- In2ScN3 [#164]: PET-OMat-S+D3(BJ) (machine-learned potential) formation energy from the elements -0.6 eV/atom
- TlInPd2F6 [Fm-3m]: SevenNet-0 (machine-learned potential) bulk modulus 63 GPa
- CaBaLi2Sb2 [#164]: HSEsol+SOC calculated band gap Eg 0.6 eV
- BaFeCoP2 [I-4m2]: HSE06 cell volume per atom 17 Å^3/atom
- SnLa2SrO6 [#146]: HSEsol+SOC lowest zone-center optical phonon frequency (negative if imaginary) 113.5 cm^-1
- AlZn3Ca2 [#8]: r2SCAN+SOC cell volume per atom 21 Å^3/atom
- PbAuAs [#160]: HSE06 calculated band gap Eg 0.4 eV
- Cr2HfN [#129]: HSE06 cell volume per atom 12 Å^3/atom
- wurtzite gallium arsenide, -1% biaxial strain in the (11-20) plane: r2SCAN (remark: without LO-TO splitting) highest optical phonon frequency at Γ 270 cm^-1; vs lab value: GaAs (P63mc): highest zone-centre phonon 267 cm⁻¹ (nanostructure, Raman scattering at room temperature)
- In2MgSr [#225]: PET-OMAD-S (machine-learned potential) lowest zone-center optical phonon frequency (negative if imaginary) 82.09 cm^-1
- Ru3Nb [#221], on the lattice of NbNi3: r2SCAN+SOC N(E) within ~0.2 eV of EF 0.819 states/eV per atom
- Mg2Sn2S3Se [#25]: r2SCAN+SOC cell volume per atom 29 Å^3/atom
- Ga3Zn3Sb2AsS3 [#8]: r2SCAN cell volume per atom 23 Å^3/atom
- Ni10PtFe [#12], -0.8% uniaxial strain along [010]: HISS calculated band gap Eg 0.0 eV
- hexagonal lithium peroxide, -0.8% biaxial strain in the (10-10) plane: vdW-DF calculated lowest direct bandgap 2.312 eV; vs lab value: unstrained LiO (P63/mmc): optical gap 3.0 eV (powder, 295 K, UV/Vis diffuse reflectance)
- Au2RbCsTe2Se4 [#5], -0.5% uniaxial strain along [100]: PBEsol lowest zone-center optical phonon frequency (negative if imaginary) 19.68 cm^-1
- Al3Cu6MoTa2 [#65]: vdW-DF3-opt1 cell volume per atom 13 Å^3/atom
- InAuPtCa [#160], on the lattice of SrPtAuIn: r2SCAN intrinsic resistivity at 300 K 29 μΩ·cm
- HgMg4S2Se3 [#160]: AM05 formation energy from the elements -1.1 eV/atom
- ZnAgMg [#107]: PET-OMAD-S (machine-learned potential) C44 56.05 GPa, isotropic Poisson ratio (VRH) 0.367
- Al4Pt3Co [#146], at 6 GPa: PET-OMat-S (machine-learned potential) cell volume per atom 14 Å^3/atom
- Rh4Ni [Immm]: HSE06 N(E) within ~0.2 eV of EF 0.906 states/eV per atom, Hill shear modulus 132.1 GPa, aggregate Young's modulus Y (VRH) 341.4 GPa, isotropic Poisson ratio (VRH) 0.293, polycrystalline longitudinal sound velocity 6.116 km s⁻¹, shear sound speed (polycrystalline) 3.312 km s⁻¹
- RuPbTeO6 [#149]: vdW-DF2 (remark: without LO-TO splitting) highest optical phonon frequency at Γ 591 cm^-1
- AlSe [Pnnm]: PBEsol lowest zone-center optical phonon frequency (negative if imaginary) 51.87 cm^-1, directionally averaged lattice thermal conductivity κL at room temperature 7.512 W/mK, κl,avg (300 K, no isotope scattering) 7.783 W/mK